PET-MAD-S 1.6 (machine-learned potential) run on AlGaN2 [No. 156], superlattice period 3 + 3 finished: B0 = 192 GPa
HSE06 run on Mg2LiY [No. 123], superlattice period 2 + 2 finished: density of electronic states g(E) within roughly 0.4 eV on either side of the Fermi level = 0.543 states/eV per atom
HSE06 run on VWO4 [P21/m], 4 + 4 superlattice finished: calculated band-gap energy = 0.00 eV
PET-OMat-S (machine-learned potential) run on Sn3Pb3Se2Te4 [No. 6] finished: Debye temperature from elastic wave velocities = 153.9 K
PET-OMAD-S (machine-learned potential) run on NaAgCdSeS [No. 156], superlattice period 2 + 2 finished: mean atomic volume = 22.3 A^3/atom
PBEsol run on Fe2GaGe [No. 225] finished: mean atomic volume = 11.7 A^3/atom
PBEsol run on MgCdY6Al4 [No. 123], superlattice period 1 + 1 finished: E_form = -0.38 eV/atom
MACE-MPA-0 (machine-learned potential) run on SrFeCoP2 [No. 119] finished: E_form = -0.84 eV/atom
PET-MAD-S 1.6 (machine-learned potential) run on HfBiSb [P4/nmm], 1 + 1 superlattice finished: mean atomic volume = 26.1 A^3/atom
SevenNet-0 (machine-learned potential) run on Hf2Zr2FeCoNi2 [No. 38], superlattice period 1 + 1 finished: E_form = -0.41 eV/atom
PBEsol run on Co4Pt2Al3Ga3 [No. 47], superlattice period 1 + 1 finished: mean atomic volume = 12.4 A^3/atom
r2SCAN+D3(BJ) run on 1T-tantalum diselenide finished: mean atomic volume = 22.0 A^3/atom [experiment: TaSe2 (P63/mmc): volume 21.75 Å³/atom (diffraction)]
LDA run on LiTlBr2Cl2 [No. 11], superlattice period 2 + 2 finished: B0 = 23 GPa
r2SCAN+D4 run on In4AlBP2Bi4 [No. 21], superlattice period 1 + 1 finished: density of electronic states g(E) within roughly 0.4 eV on either side of the Fermi level = 0.089 states/eV per atom
HISS run on Pb5SnSe6 [No. 123] finished: calculated band-gap energy = 0.42 eV
PET-OMAD-S+D3(BJ) (machine-learned potential) run on InBiTe2 [R-3m] finished: C44 = 42.86 GPa, polycrystalline Poisson's ratio ν (Hill average) = 0.320, polycrystalline longitudinal elastic wave velocity vl = 2.892 km s⁻¹, transverse acoustic velocity vT in polycrystalline form = 1.488 km s⁻¹, Debye temperature from elastic wave velocities = 159.7 K
PET-OMat-S (machine-learned potential) run on ScCo2AlGa [Cmmm], 1 + 1 superlattice finished: modulus of rigidity (Hill average) = 33.74 GPa, VRH Young's modulus = 92.27 GPa, polycrystalline Poisson's ratio ν (Hill average) = 0.367, polycrystalline longitudinal elastic wave velocity vl = 5.351 km s⁻¹, transverse acoustic velocity vT in polycrystalline form = 2.451 km s⁻¹, Debye temperature from elastic wave velocities = 330.9 K
HSE06 run on hexagonal hafnium diboride finished: density of electronic states g(E) within roughly 0.4 eV on either side of the Fermi level = 0.087 states/eV per atom, modulus of rigidity (Hill average) = 261.5 GPa, VRH Young's modulus = 588.3 GPa, C11 = 634.4 GPa, C12 = 67.02 GPa, C13 = 119.1 GPa [experiment: shear modulus 236 GPa (hexagonal, average shear modulus), Young's modulus 500 GPa (298 K)]
r2SCAN run on Ba4Hg3Ga [No. 25] finished: density of electronic states g(E) within roughly 0.4 eV on either side of the Fermi level = 0.843 states/eV per atom
r2SCAN run on CaCoAuGe2 [No. 119] finished: density of electronic states g(E) within roughly 0.4 eV on either side of the Fermi level = 0.415 states/eV per atom, spin polarization ratio near the Fermi energy = -14.04 %, largest single-site spin moment (m_max) = 1.651 μ_B
r2SCAN run on TaTiCo6 [No. 129], superlattice period 2 + 2 (remark: doubtful) finished: density of electronic states g(E) within roughly 0.4 eV on either side of the Fermi level = 0.796 states/eV per atom, spin polarization ratio near the Fermi energy = -64.97 %, largest single-site spin moment (m_max) = 1.540 μ_B
r2SCAN run on Pb2CdSe3 [No. 71] (remark: doubtful) finished: electron effective mass m* = 0.17 m_e
LDA+SOC run on Hf4AgHgN2 [No. 187], superlattice period 1 + 1 finished: calculated band-gap energy = 0.00 eV
PET-OMat-S (machine-learned potential) run on rock-salt YN [Fm-3m] finished: polycrystalline longitudinal elastic wave velocity vl = 7.336 km s⁻¹, transverse acoustic velocity vT in polycrystalline form = 4.526 km s⁻¹, Debye temperature from elastic wave velocities = 606.2 K
r2SCAN run on MoWCr10 [No. 47], superlattice period 1 + 1 (remark: doubtful: a missing or small moment may come from starting with too little spin, or none) finished: E_form = 0.29 eV/atom
PET-OMat-S (machine-learned potential) run on V2CrAl [No. 131] finished: E_form = -0.12 eV/atom
N12 run on Ta3Nb3Te2 [No. 155], superlattice period 1 + 1 finished: mean atomic volume = 17.7 A^3/atom
PBEsol run on TaTiIr2Rh2Zn2 [No. 115], superlattice period 1 + 1 finished: E_form = -0.65 eV/atom
r2SCAN run on GeAsSe [No. 12] finished: hole eff. mass (directional harmonic avg.) = 0.422 m_e
HSE06 run on Cs2KCu3AsP [No. 160] finished: D_calc = 4.255 g/cc, ⟨dNN⟩ = 2.761 Å, a-axis length = 6.297 Å, unit-cell parameter c = 20.50 Å, average distance d_avg from Cs to the 14 nearest atoms = 3.730 Å
PET-OMAD-S (machine-learned potential) run on NiAs-type AuSn finished: B0 = 85 GPa
r2SCAN run on Ti3Ni [Pm-3n] finished: mean atomic volume = 14.9 A^3/atom